Simulation summary

formula	space group	method	mean atomic volume of the MLFF-optimized structure [Å³/atom]	formation energy from a machine learning potential at its own optimized geometries [eV/atom]	formation energy with respect to competing phases, with relaxations and energies from the same ML interatomic potential [meV atom⁻¹]	experiment
NbSb	P6_3/mmc, No. 194	the learned potential PET-MAD, at its own relaxed structure and not DFT's	23.12	-0.072	266	-
SrGeN2	Pna2_1, No. 33	the learned potential PET-MAD, at its own relaxed structure and not DFT's	14.77	-0.692	51	-
YSi2N3	P213	the learned potential PET-MAD, at its own relaxed structure and not DFT's	14.43	-1.238	212	-
Fe3Ga2	P-6m2, No. 187	the learned potential PET-OMATPES, at its own relaxed structure and not DFT's	14.09	0.039	159	-
GaSi3N5	C2/m, No. 12	the learned potential PET-MAD, at its own relaxed structure and not DFT's	11.22	-1.033	99	-
CuP	I4/mmm, No. 139	the learned potential PET-MAD, at its own relaxed structure and not DFT's	16.95	-0.033	97	-
Zn5Ta2O5	P-1	the learned potential PET-MAD, at its own relaxed structure and not DFT's	14.85	-1.587	216	-
HfCu2	Imma, No. 74	the learned potential PET-MAD, at its own relaxed structure and not DFT's	14.82	-0.141	38	-
Zn3P2	I4122	the learned potential PET-MAD, at its own relaxed structure and not DFT's	18.86	0.184	478	Zn3P2 (P42/nmc): volume = 18.59 Å³/atom (diffraction), formation enthalpy = -38 kcal/mol, or -0.33 eV/atom (298 K)
Fe2Si3	P-3m1	the learned potential PET-OMATPES, at its own relaxed structure and not DFT's	11.67	-0.161	105	-
LaYNiTe3	Cmcm, No. 63	the learned potential PET-OMATPES, at its own relaxed structure and not DFT's	27.72	-1.399	113	-
Ag3AlB2O6	P1, No. 1	the learned potential PET-MAD, at its own relaxed structure and not DFT's	14.19	-1.755	100	-
Mn2ZnGe	I4/mmm, No. 139	the learned potential PET-OMATPES, at its own relaxed structure and not DFT's	13.68	-0.179	66	-
CuNiPtO4	Imma, No. 74	the learned potential PET-OMATPES, at its own relaxed structure and not DFT's	10.72	-0.802	18	-
CdIn2GeO6	P-1	the learned potential PET-MAD, at its own relaxed structure and not DFT's	12.89	-1.685	68	-
YIrB	C2/m, No. 12	the learned potential PET-MAD, at its own relaxed structure and not DFT's	16.52	-0.730	94	-